When alpha-GeTe (R3m) (at 4.5 GPa) is calculated with PBEsol0 (remark: doubtful: the k-points may have missed a band edge, or a crossing of bands), the calculated band gap is 1.07 eV. Experiment gives GeTe (distorted rock salt, R3m) at ambient pressure a band gap of 0.6 eV.

When 1T-PdTe2 is calculated with PBE+D3(BJ), the calculated band gap is 0.00 eV. Measurements on it find a band gap of 0 eV (a metal, no gap).

When wurtzite InN (P63mc) (+1% biaxial strain in the (0001) plane) is calculated with PBE0, the calculated band gap is 1.37 eV. In the lab, unstrained InN (P63mc) shows a band gap of 0.68 eV (300 K, direct).

We ran GFN1-xTB (tight binding) on ordered Zr0.5Ti0.5Se2 (I-4m2) (+3% uniaxial strain along [100], other dimensions held) (remark: doubtful: the cell isn't fully relaxed) and found that its calculated band gap is 0.08 eV.

When Sr2ScNbO6 (Amm2) (+3% biaxial strain in the (010) plane, other dimensions held) is calculated with PBEsol, the calculated band gap is 2.06 eV.

When PtMo3Te8 (Pmm2) (+1.5% biaxial strain in the (010) plane) is calculated with r2SCAN+SOC, the calculated band gap is 0.00 eV.

When InSb3SeTe5 (Pm) is calculated with LDA, the calculated band gap is 0.00 eV.

When Ga3BP4 (R3m) is calculated with AM05, the calculated band gap is 0.71 eV.

We ran HSE06@PBE on ordered Ga0.5Al0.5N (P3m1) (+1.5% biaxial strain in the (0001) plane, other dimensions held) and found that its calculated band gap is 3.76 eV.

We ran PBE on a sheet of SnBiInTe4 (-0.75% biaxial strain in its plane) and found that its calculated band gap is 0.29 eV.

When a sheet of Pb3SO6 is calculated with PBE0@PBE, the calculated band gap is 4.44 eV.

We ran PBE0@PBE on ordered Mg0.25Cd0.25Zn0.5Te (Cm) (+2.25% biaxial strain in the (001) plane, other dimensions held) and found that its calculated band gap is 2.36 eV.

We ran HSE06+D3(BJ)-ATM on Y3Sc4GaN8 (Pmmm) (-1% uniaxial strain along [100]) and found that its calculated band gap is 1.13 eV.

We ran optB86b-vdW on ordered Ga0.75Al0.25As (Amm2) (+6.75% shear strain between [100] and [010]) and found that its calculated band gap is 0.38 eV. Measurements on Ga0.75Al0.25As (alloy, F-43m) find a band gap of 1.81 eV (film, 300 K, direct, reflectivity).

When ZnF2 (Fm-3m) is calculated with PBE, the calculated band gap is 3.29 eV. Measurements on ZnF2 (P42/mnm) find a band gap of 7.0 eV.

When Li2BiNbO6 (R-3) is calculated with HSE06@PBE, the calculated band gap is 2.71 eV.

We ran HSE06@PBE on a 2D sheet of SnSSe (+2.25% uniaxial strain in its plane, at right angles to a shortest lattice vector) and found that its calculated band gap is 1.36 eV.

When CsCl-type YAg is calculated with r2SCAN, the calculated band gap is 0.00 eV. Experiment gives YAg (Pm-3m) a band gap of 0 eV (B2 (CsCl type), a metal, no gap).

When a sheet of SnPtS3Se is calculated with HSE03, the calculated band gap is 1.91 eV.

When Mn2NH (R-3m) is calculated with PBE, the calculated band gap is 0.00 eV.

When ordered CaZr0.5Ti0.5O3 (P4/mmm) is calculated with HSE06, the calculated band gap is 3.90 eV.

When Rb5SeCl3 (P-62m) (on the lattice of K5SeCl3) is calculated with HSE06@PBE, the calculated band gap is 1.65 eV.

We ran RPBE on CdHgO2 (P3m1) (on the lattice of MgHgO2) and found that its calculated band gap is 0.00 eV.

When TiSe2 (P42/nmc) (on the lattice of ZrSe2) is calculated with GFN1-xTB (tight binding) (remark: doubtful), the calculated band gap is 0.00 eV. Experiment gives unstrained TiSe2 (P-3m1) a band gap of 0.07 eV.